Calculated properties

Within PET-OMAD-S (machine-learned potential), Sn3Ge3Si4 (Imm2) is found to have a shear modulus (Hill average) of 32.37 GPa and a Young's modulus (Hill average) of 82.73 GPa.
Within PET-OMat-S (machine-learned potential), tetragonal AgHf2Sb3 (P-4m2, #115) is found to have a shear modulus (Hill average) of 35.82 GPa, a Young's modulus (Hill average) of 94.43 GPa, an elastic constant C11 of 116.6 GPa, an elastic constant C12 of 79.70 GPa, an elastic constant C13 of 61.34 GPa and an elastic constant C33 of 140.8 GPa.
HgZnSSe (P3m1) was studied in PET-MAD-S 1.6 (machine-learned potential), where its shear modulus (Hill average) equals 20.20 GPa, its Young's modulus (Hill average) equals 54.20 GPa, its elastic constant C11 equals 82.66 GPa, its elastic constant C12 equals 44.99 GPa, its elastic constant C13 equals 37.77 GPa and its elastic constant C33 equals 109.5 GPa.
Within PET-OMAD-S (machine-learned potential), orthorhombic In2Ga3Sb2As3 (Imm2, #44) is found to have a shear modulus (Hill average) of 25.11 GPa, a Young's modulus (Hill average) of 64.93 GPa, a Poisson's ratio (Hill average) of 0.293, a Vickers hardness (empirical estimate) of 3.792 GPa, a longitudinal speed of sound in a polycrystal of 3.932 km/s and a transverse speed of sound in a polycrystal of 2.128 km/s.
zinc-blende GaN (F-43m) (at 10 GPa) was studied in GGA-PBEsol, where its shear modulus (Hill average) equals 107.3 GPa, its Young's modulus (Hill average) equals 278.6 GPa and its enthalpy relative to the P63/mmc structure equals -214.1 meV/atom. In the lab, GaN (F-43m) shows a Young's modulus of 293 GPa (film, Berkovich nanoindentation). In the lab, GaN (P63mc) at ambient pressure shows a shear modulus of 118 GPa.
tetragonal Mg2SeS (P-4m2, #115) was studied in GGA-PBEsol, where its shear modulus (Hill average) equals 16.43 GPa, its Young's modulus (Hill average) equals 44.63 GPa, its elastic constant C11 equals 80.72 GPa, its elastic constant C12 equals 30.81 GPa and its elastic constant C13 equals 46.56 GPa.
chalcopyrite ZnGeAs2 (I-42d) was studied in PET-OMat-S (machine-learned potential), where its shear modulus (Hill average) equals 37.75 GPa, its Young's modulus (Hill average) equals 92.86 GPa, its elastic constant C11 equals 90.89 GPa, its elastic constant C12 equals 40.35 GPa, its elastic constant C13 equals 39.97 GPa and its elastic constant C33 equals 93.22 GPa.
tetragonal NaMgAs (P4/nmm, #129) was studied in GGA-PBEsol, where its shear modulus (Hill average) equals 21.14 GPa, its Young's modulus (Hill average) equals 52.83 GPa, its elastic constant C11 equals 78.79 GPa, its elastic constant C12 equals 6.61 GPa and its elastic constant C13 equals 19.95 GPa.